Computed values

Experiment gives ZnSe (F-43m) a volume of 22.76 Å³/atom (diffraction). According to PBE+D3, zinc-blende ZnSe (space group F-43m) has a V/N of 22.6 Å^3/atom. According to MS2, monoclinic V3BiPb3O12 (space group Cc) has a V/N of 16.4 Å^3/atom. In the lab, TaInO4 (P2/c) shows a volume of 11.98 Å³/atom (diffraction). At the revTPSS level, wolframite TaInO4 shows a V/N of 12.2 Å^3/atom. At the PBEsol level, Ta5Ge3 (space group I4/mcm) shows a V/N of 16.3 Å^3/atom.